First-principles data

Experiment gives the (110) surface of GaP (F-43m) an electron affinity of 3.74 eV ((110) face, photoemission ionisation energy less the band gap). RPBE gives the zinc-blende gallium monophosphide (110) surface (15.4 Å thick) an electron affinity of 4.0 eV.
HSE06@PBE predicts that the monoclinic ordered AlP0.75As0.25 (010) surface (space group Cm) (9.8 Å thick) has an electron affinity of 4.3 eV.
DFT (r2SCAN) gives the trigonal ordered Sn0.25Si0.75 (11-20) surface (space group P3m1) (hydrogen-terminated film, 6.1 Å thick) an electron affinity of 3.0 eV.
HSE06@PBE predicts that a (100) thin film of F4GaRb (slab thickness of about 7 Å, indexed in the ordered cell, F atoms nearest the surface replaced with Br) has an electron affinity of 2.3 eV.
rSCAN gives a freestanding sheet of monoclinic YCl3 (yttrium trichloride) (space group C2/m) (2 layers thick) an electron affinity of 3.4 eV.
DFT-LDA predicts that a freestanding sheet of rhombohedral B4N3P (space group R-3m) (3 layers thick) (remark: doubtful) has an electron affinity of 3.5 eV.
DFT (r2SCAN) gives the tetragonal ordered Zn0.5Cd0.5O (110) surface (space group P4/mmm) (6.8 Å thick) an electron affinity of 4.4 eV.
DFT (r2SCAN) gives the tetragonal PbSnTe2 (110) surface (space group P4/mmm) (6.4 Å thick) an electron affinity of 3.3 eV.
DFT (PBEsol) predicts that the monoclinic ordered Sc0.75Al0.25N (010) surface (space group C2/m) (6.2 Å thick) has an electron affinity of 2.6 eV.
LAK predicts that the (100) surface of Li4AgCl5 (space group I4/mmm) (7.5 Å film) has an electron affinity of 2.9 eV.
DFT (PBEsol) gives the tetragonal thallium indium selenide (101) surface (5.2 Å thick) an electron affinity of 3.3 eV.
DFT (r2SCAN) gives the trigonal AlAs3Ga2 (11-20) surface (space group P3m1) (6.0 Å thick) an electron affinity of 4.8 eV.